Sr2Rh5Zn12 [R-3m] by DFT-r2SCAN -> volume 16.5 Å³ per atom
seleninyl difluoride [Pca21] by r²SCAN+rVV10 -> volume 15.4 Å³ per atom; vs experiment: volume 16.44 Å³/atom (diffraction)
HfNbAl6 [P4/mmm] by DFT-r2SCAN -> volume 16.4 Å³ per atom
calcium monosulfide [P63/mmc] by DFT-r2SCAN -> volume 23.4 Å³ per atom; vs experiment: CaS (Fm-3m): volume 23.03 Å³/atom (diffraction)
CaLa2O4 [Fd-3m] by DFT-r2SCAN -> volume 18.6 Å³ per atom
Cs2BaMnBr6 [Fm-3m] by r²SCAN+U+rVV10 -> volume 38.2 Å³ per atom
La3Ni2Ag2Si4 [Immm] by DFT-r2SCAN -> volume 20.1 Å³ per atom
CaRhPd2Ga4 [R-3m] by DFT-r2SCAN -> volume 17.5 Å³ per atom